P [Cmce], As substituting for P, 1 in 24 by DFT-LDA => density of states within about 0.4 eV of the Fermi level 0.085 states/eV per atom
MgP2TiS6 [C2] by r²SCAN (remark: not the ground state; doubtful: it includes the strain energy of another functional's geometry) => energy of formation -0.86 eV/atom
W5Mo(010) [Cmmm], 9.0-Å-thick slab by GGA-PBE => mean distance to the nearest neighbour 2.690 Å, distance between the film's outermost nuclei 6.621 Å, shortest distance between two atoms 2.675 Å
TaNb2 [Fmmm] by PET-OMat-S (machine-learned potential) (remark: without LO-TO splitting) => top optical phonon 163 cm-1
3R-MoSSe [R3m] by HSEsol => calculated band gap 1.15 eV; vs experiment: MoSSe (P3m1): band gap = 1.96 eV (film, 1 layer, 13 K, scanning tunnelling spectroscopy)
rock-salt silver chloride by PBE0@PBE => calculated band gap 3.14 eV; vs experiment: band gap = 3.25 eV
LiBeAs(100) [P4/nmm], 3.7-Å-thick slab by HSE => calculated band gap 2.07 eV
YInGa4Al2N8 [Pm] by HSE06@PBE => calculated band gap 2.63 eV
InGaAlSb3(010) [Imm2], 6.7-Å-thick slab by PBE+D3(BJ) (remark: doubtful: it includes the strain energy of another functional's geometry) => surface energy 0.66 J/m2
CdZnSSe [Pmm2] by GGA-PBEsol => lattice constant a 3.997 Å, lattice constant b 4.047 Å, lattice constant c 5.776 Å
Ni4As3Bi [Imm2] by PET-OMat-S (machine-learned potential) (remark: doubtful: it relaxed to a cell whose proportions differ from the given one's by over 8%; without LO-TO splitting) => top optical phonon 256 cm-1
Zr2Ti3N5 [C2/m] by revTPSS => density of states within about 0.4 eV of the Fermi level 0.408 states/eV per atom
MgZnO2(110) [P4/mmm], 4.2-Å-thick slab by PBE+D4 => ionization energy 4.53 eV
MnFe2Co [P4mm] by GGA-PBEsol => energy of formation 0.03 eV/atom
TaWMoN3 [P3m1], V_W^× center, 24-site supercell by revTPSS => density of states within about 0.4 eV of the Fermi level 0.259 states/eV per atom
NbW6 [Fmmm] by AM05 => volume 15.7 Å³/atom
Cd5S2Se2Te(100) [I-4m2], 4.3-Å-thick slab by HSEsol => calculated smallest direct gap 2.356 eV
Cr3S4-type tricobalt tetraselenide(001), 15.8-Å-thick slab by MACE-MPA-0 (machine-learned potential) => surface energy 0.88 J/m2
tetragonal hafnium oxide by optB88-vdW => volume 11.3 Å³/atom; vs experiment: HfO2 (P21/c): volume = 11.53 Å³/atom (diffraction)
fluorite-type CoSi2 [Fm-3m], neutral Si-on-Co antisite, 24-atom cell by revPBE => density of states within about 0.4 eV of the Fermi level 0.238 states/eV per atom
In5P4As [R3m] by PET-OMat-S (machine-learned potential) => elastic constant C44 26.17 GPa
VSiC2 [P3m1], In substituting for Si (site 2 of 2), 1 in 8 by r2SCAN+SOC (remark: doubtful: it includes the strain energy of another functional's geometry) => substitution energy 2.99 eV
Hf3ZrO8 [I-42m], neutral Hf vacancy (site 1 of 2), 24-atom cell, from the pure elements by SevenNet-0 (machine-learned potential) => defect formation energy 15.56 eV
Ti2CN [R-3m], B_C center, 1-in-7 replacement by DFT-LDA => lattice constant a 2.988 Å, lattice constant c 14.70 Å, mean distance from the doped site to its 6 nearest neighbours 2.147 Å, change in volume per atom 0.750 %